Calculated properties

Compound, Symmetry, Case, lab value, Theory, Remark, Result
B2AsSb, P-4m2, "+3.6% biaxial strain in the (001) plane, other dimensions held", -, HSE06@PBE, -, computed band gap 1.08 eV
zinc-blende cadmium telluride, -, -, volume = 34.01 Å³/atom (diffraction), DFT-LDA, -, volume 33.1 Å³ per atom
Ti3WAl2C2, P3m1, -, -, GGA-PBEsol, -, phonon-limited resistivity at 300 K 33.8 μΩ cm
tetragonal CdTi2, "I4/mmm, tetragonal", -, -, r2SCAN meta-GGA, -, "resistivity times mean free path, ρλ (along c) 31.45 10⁻¹⁶ Ω m²"
rhombohedral Mo3Nb2, "R-3m, rhombohedral", -, -, PET-OMat-S (machine-learned potential), -, shear modulus (Hill average) 77.28 GPa; Young's modulus (Hill average) 207.6 GPa; elastic constant C11 320.5 GPa; elastic constant C12 164.4 GPa; elastic constant C13 181.9 GPa; elastic constant C33 289.1 GPa
CsCl-type PdMg, "Pm-3m, cubic", +2% biaxial strain in the (001) plane, -, r2SCAN meta-GGA, -, density 6.891 g/cm³; mean distance to the nearest neighbour 2.737 Å; shortest distance from Pd to its first shell of neighbours 2.737 Å; longest distance from Pd to its first shell of neighbours 2.737 Å; strain normal to the (001) plane -3.775 %
tetragonal W2PbSrO8, "I-4, tetragonal", -, -, GGA-PBEsol, -, static dielectric constant 15.4
tetragonal LiBGeO4, "I-4, tetragonal", at 1.5 GPa, -, GW (G0W0 from PBE), -, computed band gap 7.59 eV
B27 titanium monosilicide, -, -, -, GGA-PBEsol, -, volume 14.5 Å³ per atom
Ni3Si, Pm-3m, -1.6% uniaxial strain along [110], -, GFN1-xTB (tight binding), -, volume 12.5 Å³ per atom
zinc-blende AlP, F-43m, -, -, GGA-PBEsol, -, shear modulus (Hill average) 46.04 GPa; Young's modulus (Hill average) 117.4 GPa; elastic constant C11 128.4 GPa; elastic constant C12 66.20 GPa; elastic constant C44 59.86 GPa; highest zone-centre vibration of the computed cell 435.1 cm⁻¹
tetragonal VZrSi2, "P4/mmm, tetragonal", -, -, GGA-PBE, -, volume 17.3 Å³ per atom
rhombohedral Ti2CN, "R-3m, rhombohedral", -, -, PET-OMat-S (machine-learned potential), -, volume 9.9 Å³ per atom
bcc tantalum, -, "+1% biaxial strain in the (001) plane, other dimensions held", -, spline MEAM (force field), -, "energy relative to the unstrained cell 5.339 meV/atom; mean in-plane stress, positive in tension 4.499 GPa"
rock-salt indium phosphide, -, -, -, GGA-PBE, doubtful, mean Fermi velocity 7.124 10⁵ m/s
trigonal BV2, "P-3m1, trigonal", -, -, GGA-PBEsol, -, density 5.628 g/cm³; mean distance to the nearest neighbour 2.086 Å; lattice constant a 2.909 Å; lattice constant c 4.537 Å; mean distance from the B site to its 6 nearest neighbours 2.086 Å
tetragonal Li2CAs2, "I4/mmm, tetragonal", -, -, WC, doubtful, hole mass (harmonic mean over directions) 0.211 m_e
LuBS3, R-3c, -, -, GGA-PBEsol, -, computed smallest direct gap 2.353 eV
c-boron nitride, -, at 8 GPa, "BN (hexagonal (h-BN), P63/mmc): smallest direct gap = 6.45 eV (film, doped, 300 K, photocurrent excitation spectroscopy)", GGA-PBEsol, -, computed smallest direct gap 8.955 eV
hexagonal Ga2Y, "P6/mmm, hexagonal", +3.6% biaxial strain in the (0001) plane, -, GGA-PBEsol, doubtful, energy relative to the unstrained cell 14.75 meV/atom
rhombohedral AlCu, "R-3m, rhombohedral", -, -, DFT-LDA, doubtful, mean Fermi velocity 7.809 10⁵ m/s
TiSb2, I4/mcm, "+1.5% biaxial strain in the (001) plane, other dimensions held", -, GGA-PBEsol, -, mean distance to the nearest neighbour 2.892 Å; shortest distance from Sb to its first shell of neighbours 2.909 Å; longest distance from Sb to its first shell of neighbours 2.927 Å
MoW2, I4/mmm, on the lattice of NbW2, -, r2SCAN meta-GGA, -, lowest optical phonon at the zone centre (negative if imaginary) 136.4 cm⁻¹
tetragonal Al2GaBN4, "I-42m, tetragonal", -0.8% biaxial strain in the (100) plane, -, GGA-PBEsol, -, volume 9.3 Å³ per atom
TiSe2, Pbcn, -, TiSe2 (P-3m1): volume = 21.80 Å³/atom (diffraction), GGA-PBEsol, -, volume 20.9 Å³ per atom
fcc iridium, "Fm-3m, cubic", -, electron–phonon coupling constant = 0.34 (by McMillan's formula), GGA-PBEsol, doubtful, electron-phonon coupling constant λ 0.396
K2Te, Fm-3m, -2% biaxial strain in the (001) plane, -, PBE+D3, doubtful, hole mass (harmonic mean over directions) 4.965 m_e
zinc-blende cadmium sulfide, "F-43m, cubic", -1.5% biaxial strain in the (111) plane, unstrained CdS (P63mc): hole mass = 0.8 m_e (density-of-states), GGA-PBE, -, "hole mass (harmonic mean over directions) 0.298 m_e; energy relative to the unstrained cell 3.788 meV/atom; mean in-plane stress, positive in tension -1.460 GPa"
tetragonal NbTi2CN2, "I4/mmm, tetragonal", -, -, r2SCAN meta-GGA, -, lowest optical phonon at the zone centre (negative if imaginary) 209.6 cm⁻¹
cubic OsNb3, "Pm-3n, cubic", on the lattice of Mo3Os, -, GGA-PBEsol, -, phonon-limited resistivity at 300 K 18.2 μΩ cm
tetragonal RuO2 (ruthenium dioxide), "P42/mnm, tetragonal", +0.5% uniaxial strain along [110], -, GGA-PBEsol, -, electron-phonon coupling constant λ 1.043; electrons' mean free path at 300 K 4.276 nm
AlB2N2P, I-4m2, -3.6% uniaxial strain along [100], -, DFT-LDA, -, volume 8.9 Å³ per atom